Formula & Space group & Case & Theory & Result & experiment \\
\hline
Cs$_2$MnSe$_2$ & P4$_2$/m & - & r2SCAN+rVV10 & magnetic moment per atom 0.00 Bohr magnetons per atom & - \\
ScZrTi6N8 & Fm-3m & - & r2SCAN & formation energy per atom -1.92 eV atom⁻¹ & - \\
MgScReN$_4$ & P4$_1$22 & - & r2SCAN & formation energy per atom -0.93 eV atom⁻¹ & - \\
Ba2SrUO6 & P21/c & - & HSE06 & magnetic moment per atom 0.00 Bohr magnetons per atom & - \\
Li$_5$Au$_6$Al (121) surface & P2/m & - & r2SCAN & surface formation energy 0.79 J m⁻² & - \\
Pd$_5$Cu$_2$In & P4/mmm & - & r2SCAN & volumetric mass density 11.00 g cm⁻³; atomisation energy per atom 4.14 eV atom⁻¹; density of states at the Fermi energy 0.468 per eV per atom & - \\
Zn$_{11}$SnTe$_8$Se$_4$ & P1 & - & r2SCAN & formation energy per atom -0.58 eV atom⁻¹ & - \\
Zn$_4$In$_8$Se$_{15}$S & R3m & - & r2SCAN & r2SCAN-calculated ε$_{inf}$ 8.20 & - \\
LiIrO$_4$ & Cmmm & - & r2SCAN & magnetic moment per atom 0.00 Bohr magnetons per atom & - \\
Zr6GeSi & Amm2 & (013) surface & r2SCAN & surface formation energy 1.63 J m⁻² & - \\
Zr$_{32}$O$_9$N$_{27}$ (10$\bar{1}$0) surface & P31m & - & r2SCAN & surface formation energy 1.83 J m⁻² & - \\
CaY$_7$Si$_3$O$_{16}$(AsO$_4$) & P1 & (11$\bar{1}$)-oriented surface & r2SCAN & surface formation energy 1.04 J m⁻² & - \\
Au5Zn & Cmmm & face: (1 3 1), rich: Au & r2SCAN & surface energy γ of the energetically favored (131) termination at the gold-rich limit 0.83 J m⁻² & - \\
Mg$_2$InVN$_4$ (112) surface & I$\bar{4}$2m & - & r2SCAN+rVV10 & surface formation energy 2.17 J m⁻² & - \\
Gd$_{12}$Al$_{16}$Si$_3$O$_{48}$ & R3 & - & HSE06 & calculated VBM–CBM gap 5.26 eV & - \\
Sb$_2$AsSe & Cm & - & r2SCAN+D4 & G 14 GPa; Young's modulus E 39 GPa & - \\
CaGeI$_4$ (130) surface & Cmmm & - & r2SCAN & surface formation energy 0.12 J m⁻² & - \\
orthorhombic InS & - & - & r2SCAN+rVV10 & calculated VBM–CBM gap 1.41 eV & band gap 1.9 eV (single crystal, 300 K, optical measurements) \\
La$_2$O$_2$Te & I4/mmm & - & the study of doping limits (r2SCAN, against HSE06's band edges) & p-type doping limit relative to the valence band maximum -0.29 eV; n-type doping limit below the conduction band minimum -0.74 eV & - \\
AuVO$_4$ (11$\bar{1}$) surface & C2/c & - & r2SCAN & ionization potential (IP) 7.68 eV & - \\
Sr2CO4 & Pnma & - & DD-r2SCANH with spin-orbit coupling & calculated VBM–CBM gap 8.88 eV & - \\
TlAg$_{15}$Mg$_8$Ge$_8$Se$_{32}$ (100) surface & P$\bar{4}$ & - & r2SCAN & surface formation energy 0.38 J m⁻² & - \\
Ca$_3$Ir$_3$In & Cmcm & neutral Ca vacancy, Ca-rich chemical potentials & r2SCAN & formation energy 3.22 eV & - \\
Ta3Au4 & P4/nmm & - & r2SCAN & calculated VBM–CBM gap 0.00 eV & - \\
Y$_2$C$_3$Te (100) surface & C2/m & - & r2SCAN+rVV10 & surface formation energy 0.61 J m⁻² & - \\
AgCuZnGeSe$_4$ & I$\bar{4}$ & - & HSE06 & calculated VBM–CBM gap 1.25 eV & - \\
CaBiO$_2$Cl & P2$_1$/m & - & r2SCAN+rVV10 & mean atomic volume 18.4 Å³ per atom & - \\
BaZn$_2$Sb$_2$ & Pnma & - & HSE06 & calculated VBM–CBM gap 0.22 eV & - \\
SnP$_2$O$_6$F$_2$ & P$\bar{3}$ & - & r2SCAN & mean atomic volume 13.8 Å³ per atom & - \\
Ta8N13 & C2/m & - & r2SCAN & formation energy per atom -1.26 eV atom⁻¹ & - \\
BaY2AlO4N & I4/mcm & - & PBE0 & calculated lowest direct bandgap 3.60 eV; calculated E$_g$ (with SOC) 3.25 eV; volumetric mass density 5.70 g cm⁻³; decomposition energy (negative if stable) 216 meV per atom & - \\
NiSn & P6$_3$/mmc & - & r2SCAN & root mean square Fermi velocity 8.20 10⁵ m/s; ħω_p,a 7.77 eV; Drude plasma frequency for E ∥ b 7.77 eV; plasma frequency along the c axis 5.12 eV & - \\